Computed values

Calculations on α-quartz silicon(IV) oxide [P3221, trigonal] with WC yield a computed band gap of 5.9 eV. In experiments on it, the band gap is 9.3 eV (quartz, single crystal, 298 K, indirect).
Calculations on WMoS2Se2 [P-6m2] (-3% biaxial strain in the (0001) plane) with HSE06@PBE yield a computed band gap of 1.3 eV. Experiment gives WMoS2Se2 (alloy, P63/mmc) an optical gap of 1.74 eV (nanostructure, UV-Vis absorbance).